Computed values

Within r2SCAN, Cs2BaH4 (I4/mmm) (remark: without LO-TO splitting) is found to have a highest optical phonon frequency at Γ of 1009 cm-1.
Within r2SCAN, ordered SnS0.25Se0.25Te0.5 (R3m) is found to have an atomic volume of 29 Å³/atom.
Within r2SCAN, TiSi2C3 (P3m1) is found to have a calculated bandgap energy of 1.5 eV.
Within HSE06+D3, Bi2STeBr2 (P3m1) is found to have a lowest optical-branch frequency at the BZ center (negative for an imaginary mode) of 15.76 cm-1.
Within PBEsol, Au3Pd2In (P-6m2) is found to have an average DOS within approximately ±0.2 eV of the Fermi level of 0.411 states/eV per atom, a Hill shear modulus of 34.34 GPa, a VRH Young's modulus of 95.93 GPa, an elastic stiffness constant C11 of 173.3 GPa, an elastic stiffness constant C12 of 133.3 GPa and an elastic stiffness constant C13 of 134.2 GPa.
PtCoO2 (R-3m) (-1.2% biaxial strain in the (0001) plane) was studied in r2SCAN, where its cell length a equals 2.789 Å, its unit-cell edge length c equals 17.88 Å, its density equals 11.83 g cm⁻³, its mean distance to the closest neighbouring atom equals 1.914 Å, its d_min(Co–first shell) equals 1.885 Å and its first-shell Co bond distance (max.) equals 1.885 Å. Experiment gives unstrained PtCoO2 (delafossite, R-3m) a = 2.82, c = 17.8 Å.
CrB-type tantalum monoboride (+1.6% biaxial strain in the (001) plane) was studied in MACE-MPA-0 (machine-learned potential) (remark: without LO-TO splitting), where its highest optical phonon frequency at Γ equals 550 cm-1.
Within r2SCAN, ordered AlP0.5As0.25Sb0.25 (P3m1) is found to have a lowest optical-branch frequency at the BZ center (negative for an imaginary mode) of 52.68 cm-1, a Tr(κ_L)/3 at 300 K of 36.42 W/(m K), a κ_ph(300 K) perpendicular to the c axis of 43.83 W/(m K) and an average lattice thermal conductivity of the isotopically pure crystal at 300 K of 36.83 W/(m K).